Simulation summary

AlInN2 [P-6m2, #187], under an applied pressure of 16 GPa by PET-MAD-S 1.6 (machine-learned potential) → cell volume per atom 11.6 A^3/atom
C11b Si2W, +1% uniaxial deformation along [001] by GGA-PBEsol → cell volume per atom 13.5 A^3/atom; vs measured: unstrained Si2W (I4/mmm): volume = 13.48 Å³/atom (diffraction)
2H-SSeW by TPSS → electron effective mass m* 0.47 m₀
C2K2Pt [P-3m1, #164], +4.5% biaxial (11-20) strain at constant perpendicular cell length by GGA-PBEsol → softest optical mode frequency at q = 0 (negative if unstable) 49.78 cm-1
BiFe2O6Ti [R3, #146], +2% equibiaxial strain in (0001) by GGA-PBEsol → cell volume per atom 11.4 A^3/atom
Bi2STe2, 2D sheet, uniaxial Δa/a0 = +3.6% at fixed transverse dimensions, with a the shortest lattice vector by GGA-PBE (remark: doubtful) → hole effective mass mh* harmonically averaged over directions 0.264 m₀
RuCoNi2Ge4 [Pm] by MACE-MPA-0 (machine-learned potential) → cell volume per atom 14.1 A^3/atom
CdO2Zn [R3m, #160] by GGA-PBEsol → cell volume per atom 13.9 A^3/atom